{"compound": "Na2CdSe2", "space_group": "P3m1, no. 156", "method": "r²SCAN", "r2SCAN-calculated ε_inf": 5.33}
{"compound": "Cs2Ti2O5", "space_group": "P-43m, no. 215", "method": "r²SCAN", "cell volume per atom [A^3/atom]": 23}
{"compound": "Ba2CdO2S", "space_group": "R3m, no. 160", "method": "r2SCAN+rVV10", "cell volume per atom [A^3/atom]": 23}
{"compound": "ThFeSi", "space_group": "I4_1md, no. 109", "method": "r²SCAN", "net magnetization [μB per atom]": 0.0}
{"compound": "KAlS2", "space_group": "I-42d", "method": "HSE", "theoretical band gap [eV]": 4.8}
{"compound": "Sc5Hf5Co2Ni7", "space_group": "P1, no. 1", "method": "r²SCAN", "mass density [g/cm^3]": 8.81, "signed distance to the hull of all other phases (positive above) [meV atom⁻¹]": 82, "atomization energy per atom [eV atom⁻¹]": 5.31, "DOS at the Fermi level [per eV per atom]": 0.56}
{"compound": "MnB2O4", "space_group": "C2/c, no. 15", "method": "PBE0", "Eg^PBE0 [eV]": 6.66}
{"compound": "KIn3S4", "space_group": "Cm, no. 8", "method": "r2SCAN+rVV10", "cell volume per atom [A^3/atom]": 28}
{"compound": "C2N2SeS2", "space_group": "Pnma, no. 62", "method": "r2SCAN+D4", "theoretical minimum direct band gap [eV]": 2.61}
{"compound": "K3LiNiCl6", "space_group": "R-3m, no. 166", "method": "r2SCAN+U+rVV10", "net magnetization [μB per atom]": 0.0}
{"compound": "Lu2ZnTiO6", "space_group": "R3, no. 146", "method": "r²SCAN", "net magnetization [μB per atom]": 0.0}
{"compound": "K2Te2", "space_group": "P-62m, no. 189", "method": "HSE", "theoretical minimum direct band gap [eV]": 1.70}
{"compound": "Ca3BiCl3", "space_group": "Pm-3m, no. 221", "method": "GGA-PBE", "net magnetization [μB per atom]": 0.0}
{"compound": "BaTc2Bi2", "space_group": "I4/mmm, no. 139", "method": "r2SCAN+rVV10", "cell volume per atom [A^3/atom]": 27}
{"compound": "LiAuS", "space_group": "Cmcm", "method": "r2SCAN+rVV10", "cell volume per atom [A^3/atom]": 19, "experimental value": "LiAuS (Fddd): volume = 18.69 Å³/atom (153 K, diffraction)"}
{"compound": "LaCuSi", "space_group": "P6_3/mmc, no. 194", "method": "r²SCAN", "mass density [g/cm^3]": 5.93, "signed distance to the hull of all other phases (positive above) [meV atom⁻¹]": -41, "atomization energy per atom [eV atom⁻¹]": 4.83, "DOS at the Fermi level [per eV per atom]": 0.29}
{"compound": "GdRhPtSi", "space_group": "Cmcm, no. 63", "method": "r²SCAN", "remark": "the magnetic order is undecided", "largest atomic magnetic moment [μ_B]": 7.05, "saturation magnetic polarisation Js [T]": 1.14, "magnitude of the spin polarization at the Fermi level [%]": 17, "lowest energy among non-FM spin configurations, referenced to FM [meV per magnetic atom]": 0.0}
{"compound": "Y2ZrBe4S", "space_group": "R-3m, no. 166", "method": "HSE", "theoretical band gap [eV]": 0.0}
{"compound": "anhydrite-type NaClO4", "method": "r2SCAN+rVV10", "cell volume per atom [A^3/atom]": 13, "experimental value": "volume = 13.58 Å³/atom (diffraction)"}
{"compound": "MnFeVO4", "space_group": "P4_122, no. 91", "method": "r2SCAN+U", "formation energy per atom [eV atom⁻¹]": -2.1}
{"compound": "Li2CoSiO4", "space_group": "I-4, no. 82", "system": "double counting: following, kelvin: 600", "method": "PBEsol+DMFT at 600 K", "percentage of magnetic-ion-derived states at the poorer edge of the DMFT gap Eg, reported as 0 if Eg is zero or set by a wide band [%]": 75, "site-averaged persistent magnetic moment μ_Co in DMFT [μ_B]": 2.9}
{"compound": "BaSrTiO4", "space_group": "Cmcm, no. 63", "method": "r²SCAN", "cell volume per atom [A^3/atom]": 17}
{"compound": "Ba2LaBiO6", "space_group": "Fm-3m", "method": "r²SCAN", "r2SCAN-calculated ε_inf": 4.36}
{"compound": "CdInS2Cl", "space_group": "P3m1, no. 156", "method": "vdW-DF-cx", "exfoliation energy (E_exf) [meV Å⁻²]": 15.5, "EA of the isolated monolayer [eV]": 5.51}